KBr (Cmcm) was studied in DSH+SOC, where its calculated E$_{g}$ equals 7.80 eV. As measured, KBr (Fm-3m) has a band gap of 7.4 eV. Mg$_{2}$AgAlSe$_{4}$ (I$\bar{4}$2m) (ε$_{biax}$ = +1.6% in the (001) plane) was studied in HSE06 hybrid DFT, where its calculated E$_{g}$ equals 2.77 eV. ZnMoN$_{2}$ (P6$_{3}$/mmc) (ε$_{biax}$ = +1% in the (0001) plane) was studied in HSE12, where its calculated E$_{g}$ equals 1.23 eV. Hg$_{4}$S$_{2}$SeTe (Cm) (lattice parameters set to Cd$_{4}$S$_{2}$SeTe values) was studied in DFT (PBEsol), where its calculated E$_{g}$ equals 0.00 eV. Within DFT-LDA, Na$_{2}$S$_{5}$ (C2/m) is found to have a calculated E$_{g}$ of 0.97 eV. Within TASK, Ti$_{3}$N$_{4}$ (R$\bar{3}$m) (lattice parameters set to Zr$_{3}$N$_{4}$ values) (remark: doubtful: so small a gap may close between the k-points) is found to have a calculated E$_{g}$ of 0.07 eV. Measurements on unstrained Ti3N4 (phase not stated) find an optical gap of 0.93 eV. Within DFT (PBEsol), Sn3SiS8 (P-4) is found to have a calculated E$_{g}$ of 1.96 eV. HfNb$_{2}$O$_{7}$ (Pa$\bar{3}$) (at a pressure of 4 GPa) was studied in HSE06 hybrid DFT, where its calculated E$_{g}$ equals 5.56 eV. Within HSEsol, TiCoAgCu (P4mm) (at a pressure of 6 GPa) is found to have a calculated E$_{g}$ of 0.00 eV. Si3C (C2/m) was studied in r2SCAN meta-GGA, where its calculated E$_{g}$ equals 0.00 eV. Mg$_{3}$Zn$_{2}$O$_{5}$ (C2/m) was studied in DSH, where its calculated E$_{g}$ equals 5.99 eV. Within SCAN+rVV10, HfZrO4 (Cmmm) is found to have a calculated E$_{g}$ of 4.11 eV.